DFT results

[DFT (r2SCAN)] AgCuGa2Se4 (I-42m), on the lattice of AgCuAl2Se4: min. optical phonon freq. at Γ (imag. as negative) = 45.81 cm⁻¹
[TASK] BaMgTe2 (R3m): harmonic average of the effective mass of holes over crystal directions = 0.392 m₀
[DFT (LDA)] TaRuSb (F-43m), +1.2% uniaxial strain along [001]: strain energy per atom = 1.530 meV per atom, axial stress under uniaxial loading (tensile positive) = 2.332 GPa
[DFT (r2SCAN)] GaAlBiSb (Cc), under +3% shear between [001] and [010]: avg. NN distance rNN = 2.682 Å, minimum first-shell coordination distance d_min of Bi = 2.725 Å, longest Bi–neighbour distance in the first coordination sphere = 2.765 Å
[DFT (r2SCAN)] Cu₂ZnPbS₄ (I4̄) (remark: without LO-TO splitting): highest-frequency Γ mode without LO–TO splitting = 299 cm⁻¹
[DFT (PBEsol)] AlGa₃Sb₃As (Pm): volume per atom = 27 Å³ per atom
[hybrid DFT (HSE06)] Mg₆SeSTe₄ (C2/m): density ρ = 4.496 g/cm3, avg. NN distance rNN = 2.823 Å, cell parameter a = 21.09 Å, lattice constant b = 4.057 Å, unit-cell parameter c = 7.025 Å, conventional unit-cell parameter β = 109.4 °
[PET-MAD-S 1.6 (machine-learned potential)] ordered Rb₁.₅K₀.₅Se (P4̄m2): arithmetic mean of the Voigt and Reuss shear moduli = 6.77 GPa, Young's modulus (Voigt–Reuss–Hill average) = 17.70 GPa, C11 = 24.28 GPa, C12 = 12.17 GPa, C13 = 9.45 GPa, C33 = 26.98 GPa
[TM] Ti₂TaNbGe₄As₄ (I4mm): formation enthalpy = -0.6 eV atom⁻¹
[HSE06+D3(BJ)] InSbS3 (Cmc21): formation enthalpy = -0.6 eV atom⁻¹
[B3LYP] CsRbH2 (R3m): volume per atom = 31 Å³ per atom
[DFT (r2SCAN)] Fe₂PtPd (P4/mmm), +0.8% (001) biaxial strain: near-Fermi-level density of states (DOS, window half-width ≈ 0.2 eV) = 0.626 states/eV per atom, average Fermi velocity = 4.588 10⁵ m/s, electron spin polarization in an energy window around EF = -63.22 %, maximum local spin moment = 3.298 Bohr magnetons, strain energy per atom = 1.604 meV per atom, average in-plane stress (tensile positive) = 2.268 GPa
[PET-OMat-S (machine-learned potential)] ZnAgSb (P4/nmm) (remark: without LO-TO splitting): highest-frequency Γ mode without LO–TO splitting = 143 cm⁻¹
[HSE12s] Ag₂CuAuGa₈ (I4/mmm): volume per atom = 19 Å³ per atom
[DFT (r2SCAN)] MgCu2ZrTe4 (I-42m): min. optical phonon freq. at Γ (imag. as negative) = 46.71 cm⁻¹
[LAK] HfSn₂GeO₈ (Immm): calculated minimum direct band gap = 2.542 eV
[DFT (PBEsol)] Cs2SrPb2Se4 (C2/m), -1.5% biaxial strain in the (001) plane (remark: without LO-TO splitting): highest-frequency Γ mode without LO–TO splitting = 177 cm⁻¹
[rVV10] CO₂-I (remark: without LO-TO splitting): highest-frequency Γ mode without LO–TO splitting = 2298 cm⁻¹; vs lab value: CO2 (alpha-CO2 (cubic), Pa-3): highest zone-centre phonon = 2344 cm⁻¹ (film, 65 K, infrared transmission spectroscopy)
[DFT (PBEsol)] Au₂InZn₃ (P4̄m2) (remark: without LO-TO splitting): highest-frequency Γ mode without LO–TO splitting = 176 cm⁻¹
[hybrid DFT (HSE06)] MgInBr₂Cl (P4/mmm), +1% uniaxial deformation along [110]: calculated bandgap energy = 3.6 eV
[PET-OMat-S (machine-learned potential)] In4PAs2Sb (P-4m2): arithmetic mean of the Voigt and Reuss shear moduli = 23.74 GPa, Young's modulus (Voigt–Reuss–Hill average) = 60.92 GPa, C11 = 82.67 GPa, C12 = 21.43 GPa, C13 = 36.51 GPa, C33 = 66.51 GPa
[WC] CoAuCu (P3m1), +3% biaxial strain in the (11-20) plane: magnetic moment per atom = 0.6 μ_B/atom
[CHGNet 0.3.0 (machine-learned potential)] Sc₂HfVO (P4/mmm) (remark: not the ground state): arithmetic mean of the Voigt and Reuss shear moduli = 35.22 GPa, Young's modulus (Voigt–Reuss–Hill average) = 96.53 GPa, C11 = 174.2 GPa, C12 = 75.65 GPa, C13 = 111.7 GPa, C33 = 181.6 GPa
[DFT (r2SCAN)] gamma′-TaCo₃, +1.5% (001) biaxial strain: min. optical phonon freq. at Γ (imag. as negative) = 168.0 cm⁻¹